With r²SCAN, we obtain for Pb₁₅Zr₁₆MoO₄₈ (space group P1, No. 1) an atomic volume of 14 Å³ per atom.

With r²SCAN, we obtain for indium arsenate (space group Pbcn, No. 60) an atomic volume of 11 Å³ per atom.

With r²SCAN, we obtain for Ca3Bi2Ge3O12 (space group Ia-3d) an atomic volume of 14 Å³ per atom.

With r²SCAN, we obtain for Ti₃Re₂Sn (space group P4/mmm, No. 123) an atomic volume of 16 Å³ per atom.

With PBEsol, we obtain for orthorhombic zinc germanium nitride (space group Pna2₁, No. 33) an atomic volume of 11 Å³ per atom. In the lab, it shows a volume of 11.40 Å³/atom (diffraction).

Calculations on HgTl₂ (space group I4/mmm, No. 139) with r²SCAN+rVV10 yield an atomic volume of 28 Å³ per atom.

Calculations on strontium arsenate (space group R3̄m, No. 166) with HSE06 yield an atomic volume of 14 Å³ per atom.

With r²SCANh, we obtain for Al₇HfTa₁₆O₄₈ (space group Fmmm, No. 69) an atomic volume of 11 Å³ per atom.

Calculations on Zn₇Hf₈SbF₄₈ (space group P1̄, No. 2) with PBE0 yield an atomic volume of 16 Å³ per atom.

With r²SCAN, we obtain for Bi7TiRu16O48 (space group P-31m) an atomic volume of 12 Å³ per atom.

With r²SCAN, we obtain for Dy₂Fe₁₄Al₃ (space group R3m, No. 160) an atomic volume of 14 Å³ per atom.

Calculations on Zr₂AuBe₂ (space group P4/mbm, No. 127) with r²SCAN yield an atomic volume of 16 Å³ per atom.

Calculations on BaSn₃O₄ (space group P6̄2c, No. 190) with r²SCAN yield an atomic volume of 20 Å³ per atom.

With r²SCAN+U, we obtain for thorium brannerite (ThTi₂O₆) an atomic volume of 13 Å³ per atom. Measurements on it find a volume of 12.86 Å³/atom (diffraction).

With r²SCAN, we obtain for Ca₄₇VSn₁₆O₁₆ (space group I4/mmm, No. 139) an atomic volume of 22 Å³ per atom.

With r²SCAN, we obtain for SrLa2Sc2O7 (space group I4/mmm) an atomic volume of 14 Å³ per atom.

Calculations on Ni₂Sn (space group P6₃/mmc, No. 194) with r²SCAN yield an atomic volume of 14 Å³ per atom.

With r²SCAN, we obtain for CuTaS₃ (space group Pnma, No. 62) an atomic volume of 20 Å³ per atom. Experimentally, CuTaS3 (Pnma) has a volume of 19.80 Å³/atom (diffraction).

Calculations on (NH₄)₈Si(TeBr₆)₃Br₆ (space group Pm3̄m, No. 221) with HSE06+D3 yield an atomic volume of 17 Å³ per atom.

Calculations on Bi₈NbSb₇O₃₂ (space group P1̄, No. 2) with r²SCAN yield an atomic volume of 13 Å³ per atom.

Calculations on TmTaO4 (space group P2/c) with r²SCAN+rVV10 yield an atomic volume of 12 Å³ per atom.

With r²SCAN, we obtain for Hf₃C₂N (space group P3̄m1, No. 164) an atomic volume of 12 Å³ per atom.

With HSE06, we obtain for bismuth niobate (space group Cmc2₁, No. 36) an atomic volume of 14 Å³ per atom. Experiment gives BiNbO4 (P-1) a volume of 13.55 Å³/atom (diffraction).

With r²SCAN, we obtain for CaTiAs2 (space group R-3m) an atomic volume of 21 Å³ per atom.